W4S7Te [Cm, no. 8] (+0.8% uniaxial deformation along [100]) was studied in PET-MAD-S 1.6+D3(BJ) (machine-learned potential), where its strain energy equals 0.810 meV/atom and its axial stress under uniaxial loading (tensile positive) equals 1.697 GPa.
Li7AgO4 [P-43m] (on the lattice of NaLi7O4) was studied in rSCAN, where its direction-averaged hole mass mh (harmonic mean) equals 1.811 m₀.
Within WC, ScPb2TaO6 [P4/mmm, no. 123] (optimization started from an orthorhombic Pmmm cell) is found to have an energy difference ΔE with respect to the P4/mmm phase of 0.00 meV/atom.
L12 ScAl3 was studied in PET-OMAD-S (machine-learned potential), where its formation energy from the elements equals -0.47 eV per atom. When ScAl3 (Pm-3m) is measured, the formation enthalpy is -0.451 eV/atom (L12 ordered cubic, 300 K).
Al8P3As5 [P2, no. 3] was studied in GFN1-xTB (tight binding), where its cell volume per atom equals 21.5 Å³ per atom.
Cd2ZnS2Se [P3m1, no. 156] (+3.6% uniaxial deformation along [11-20]) was studied in revPBE+D3, where its theoretical VBM–CBM gap equals 1.05 eV.
SrGeCO [P3m1] was studied in PBE+D3(BJ), where its cell volume per atom equals 16.1 Å³ per atom.
Within revPBE, a nanosheet of CuO (-1.2% in-plane uniaxial strain perpendicular to the shortest lattice vector) is found to have a near-Fermi-level density of states (DOS, window half-width ≈ 0.2 eV) of 0.442 states/eV per atom.
MgZnO2 [Pm, no. 6] (-0.75% (001) biaxial strain) was studied in MACE-MPA-0+D3(BJ) (machine-learned potential), where its strain energy equals 0.734 meV/atom and its mean in-plane stress σ∥ (positive = tensile) equals -1.305 GPa.
Within PBE+U, CoInF5 [Cmcm, no. 63] is found to have a magnetic moment per atom of 0.00 μB per atom.
Within PET-OMat-S (machine-learned potential), Li3Hg [Fm-3m, no. 225] is found to have a cell volume per atom of 17.4 Å³ per atom. In the lab, Li3Hg (Fm-3m) shows a volume of 17.65 Å³/atom (diffraction).
GaTaC2 [R3m, no. 160] was studied in PBE, where its cell volume per atom equals 13.9 Å³ per atom.
Mg4AsBr5 [P-62m, no. 189] was studied in SevenNet-l3i5 (machine-learned potential), where its polycrystalline shear modulus in the Voigt-Reuss-Hill approximation equals 8.81 GPa, its Young's modulus (Voigt–Reuss–Hill average) equals 24.17 GPa, its elastic stiffness c11 equals 37.55 GPa, its elastic stiffness c12 equals 33.02 GPa, its elastic stiffness c13 equals 17.14 GPa and its elastic stiffness c33 equals 74.68 GPa.
Within LDA, SnSiO4 [Cmmm, no. 65] (remark: without LO-TO splitting) is found to have a highest phonon wavenumber at q = 0 (without LO–TO splitting) of 848 cm^-1.
Within PET-OMat-S+D3(BJ) (machine-learned potential), Sc4InN5 [I4/mmm, no. 139] (+3% uniaxial deformation along [110]) is found to have a strain energy of 9.492 meV/atom and an axial stress under uniaxial loading (tensile positive) of 8.354 GPa.
MgNi2O4 [I41/amd] was studied in r²SCAN, where its theoretical lowest unoccupied minus highest occupied band energy on the Brillouin-zone sampling grid (can exceed the band gap, 0 if smaller than 0.1 eV) equals 0.00 eV.
SrPtBi [P-6m2, no. 187] (at 2 gigapascals) was studied in r²SCAN, where its cell volume per atom equals 26.9 Å³ per atom.
tetragonal TlTcO4 was studied in PBEsol, where its cell volume per atom equals 17.5 Å³ per atom.
SnSi2Ge3 [P3m1, no. 156] was studied in GFN1-xTB (tight binding), where its B0 equals 69 GPa.
Ti2PtNiSn2 [R3m] was studied in PBEsol, where its conduction-band effective mass equals 1.38 m₀.
Within PET-MAD-S 1.6+D3(BJ) (machine-learned potential), HgZn4S3Se2 [R3m, no. 160] is found to have a cell volume per atom of 21.7 Å³ per atom.
Within PET-OMat-S (machine-learned potential), Sn3PbGe4Si4 [Cm, no. 8] (-1% uniaxial deformation along [010]) is found to have a cell volume per atom of 26.6 Å³ per atom.
Within PBEsol+D3(BJ), InAlN2 [P3m1, no. 156] is found to have a polycrystalline shear modulus in the Voigt-Reuss-Hill approximation of 73.60 GPa, a Young's modulus (Voigt–Reuss–Hill average) of 191.9 GPa, an elastic stiffness c11 of 262.1 GPa, an elastic stiffness c12 of 109.9 GPa and an elastic stiffness c13 of 97.98 GPa.
Within PET-OMat-S (machine-learned potential), gray antimony (Sb) (-1% (10-10) biaxial strain) is found to have a strain energy of 0.964 meV/atom and a mean in-plane stress σ∥ (positive = tensile) of -0.493 GPa.